{"formula": "BaSrHgSn", "sg": "F-43m", "case": "Si substituting for Sn, 1 in 8", "xc": "SCAN0", "calculated widest gap near the Fermi level [eV]": 1.097, "calculated gap between filled and empty levels [eV]": 1.097}
{"formula": "Sb2Se2Te", "sg": "R3m, #160", "case": "Sb-site Ta (next to 6 Se), 1 in every 14 substituted", "xc": "optB86b-vdW", "calculated widest gap near the Fermi level [eV]": 0.357, "calculated gap between filled and empty levels [eV]": 0.000}
{"formula": "sulphur trioxide", "sg": "P2_1/c, #14", "case": "S-site Sb, 1 in every 8 substituted", "xc": "rVV10", "calculated widest gap near the Fermi level [eV]": 2.353, "calculated gap between filled and empty levels [eV]": 0.127}
{"formula": "scheelite-type strontium molybdate", "case": "Sr-site Ru, 1 in every 4 substituted", "xc": "HISS", "remark": "doubtful", "calculated widest gap near the Fermi level [eV]": 3.761}
{"formula": "barium thioaluminate", "sg": "P4/nbm, #125", "xc": "EV93", "calculated widest gap near the Fermi level [eV]": 4.272, "calculated gap between filled and empty levels [eV]": 4.272, "expt.": "BaAl2S4 (cubic, Pa-3): band gap 4.1 eV"}
{"formula": "AlInS3", "sg": "P6_3/mmc, #194", "case": "neutral In self-interstitial, 30 atoms per supercell", "xc": "HSE06", "calculated widest gap near the Fermi level [eV]": 0.758, "calculated gap between filled and empty levels [eV]": 0.000}
{"formula": "Pb7S3Se4", "sg": "C2/m, #12", "xc": "HSE06", "calculated widest gap near the Fermi level [eV]": 0.790, "calculated gap between filled and empty levels [eV]": 0.790}
{"formula": "HgZn2SSe2", "sg": "Pm", "case": "neutral Hg-on-S antisite (next to 3 Hg and 1 Zn), 24-atom cell", "xc": "TM", "calculated widest gap near the Fermi level [eV]": 0.253}
{"formula": "BaSn5Te6", "sg": "C2/m", "xc": "DD-r2SCANH", "calculated widest gap near the Fermi level [eV]": 0.857, "calculated gap between filled and empty levels [eV]": 0.857}
{"formula": "MnSb4Se7", "sg": "C2/m, #12", "case": "neutral Cu interstitial, 36 atoms per supercell", "xc": "HSEsol", "remark": "not the ground state", "calculated widest gap near the Fermi level [eV]": 0.537, "net spin moment of the cell [μB]": 14, "largest spin moment on one atom [μB]": 4.523}
{"formula": "Mg5O6V", "sg": "C2/m, #12", "case": "neutral F interstitial, 36 atoms per supercell", "xc": "DSH", "remark": "doubtful", "calculated widest gap near the Fermi level [eV]": 2.972}
{"formula": "Ge3N8Si3", "sg": "P-6, #174", "case": "Ge-site Hf, 1 in every 6 substituted", "xc": "HSE06", "calculated widest gap near the Fermi level [eV]": 4.652, "calculated gap between filled and empty levels [eV]": 4.652}
{"formula": "chalcopyrite AgAlSe2", "sg": "I-42d", "case": "Co substituting for Al, 10% Co", "xc": "HSE06", "remark": "doubtful: the moment doesn't fit the electron count, so bands are partly filled on this k-mesh", "calculated widest gap near the Fermi level [eV]": 2.033, "calculated gap between filled and empty levels [eV]": 0.000, "net spin moment of the cell [μB]": 3.759, "largest spin moment on one atom [μB]": 2.540, "expt.": "undoped AgAlSe2 (chalcopyrite, I-42d): band gap 2.55 eV"}
{"formula": "Pb3SeTe2", "sg": "Immm, #71", "xc": "HSE06", "calculated widest gap near the Fermi level [eV]": 0.945, "calculated gap between filled and empty levels [eV]": 0.945}
{"formula": "calcium silicon nitride", "sg": "Pna2_1, #33", "case": "N-site P (site 1 of 2), 1 in every 16 substituted", "xc": "rMGGAC", "calculated widest gap near the Fermi level [eV]": 4.017, "calculated gap between filled and empty levels [eV]": 4.017, "expt.": "undoped CaSiN2 (Pbca): optical gap 4.5 eV (at an unstated temperature, by diffuse reflectance)"}
{"formula": "Al3As4Ga4P3", "sg": "Cm, #8", "case": "neutral As on the Al site (next to 1 As and 3 P), 28 atoms per supercell", "xc": "r²SCAN", "calculated widest gap near the Fermi level [eV]": 0.422, "calculated gap between filled and empty levels [eV]": 0.422}
{"formula": "K2AgCoH6", "sg": "P-3m1", "xc": "HSE06", "calculated widest gap near the Fermi level [eV]": 3.329, "calculated gap between filled and empty levels [eV]": 3.329}
{"formula": "BaTiNiP2", "sg": "I-4m2", "case": "Pd substituting for Ni, 1 in 5", "xc": "HSE06", "remark": "doubtful: the k-points may have missed a band edge, or a crossing of bands", "calculated widest gap near the Fermi level [eV]": 0.461, "calculated gap between filled and empty levels [eV]": 0.461}
{"formula": "Cu3Ga4InO8", "sg": "Pmm2, #25", "case": "neutral Cu-site vacancy (site 2 of 3), 32 atoms per supercell", "xc": "HSE06", "calculated widest gap near the Fermi level [eV]": 0.655, "calculated gap between filled and empty levels [eV]": 0.000}
{"formula": "Bi6O12Te", "sg": "R-3, #148", "case": "Bi-site Ge, 16.7% Ge doping", "xc": "HSE06", "calculated widest gap near the Fermi level [eV]": 1.920, "calculated gap between filled and empty levels [eV]": 1.920, "net spin moment of the cell [μB]": 1, "largest spin moment on one atom [μB]": 0.162}
{"formula": "Ca3Si4Sr5", "sg": "Pm, #6", "case": "neutral Sr-site vacancy (site 1 of 5), 24 atoms per supercell", "xc": "rev-vdW-DF2", "remark": "doubtful: the moment doesn't fit the electron count, so bands are partly filled on this k-mesh", "calculated widest gap near the Fermi level [eV]": 0.532, "calculated gap between filled and empty levels [eV]": 0.000}
{"formula": "palmierite-type Ba3Nb2O8", "case": "Nb-site Ir, 1 in every 4 substituted", "xc": "PBEsol", "remark": "doubtful", "calculated widest gap near the Fermi level [eV]": 2.078}
{"formula": "MgCdZn2Se4", "sg": "P3m1", "case": "neutral Cd-on-Mg antisite, 32-atom cell", "xc": "DD-r2SCANH", "calculated widest gap near the Fermi level [eV]": 2.568, "calculated gap between filled and empty levels [eV]": 2.568}
{"formula": "CuN2P", "sg": "I-42d, #122", "xc": "TPSS", "calculated widest gap near the Fermi level [eV]": 1.843, "calculated gap between filled and empty levels [eV]": 1.843}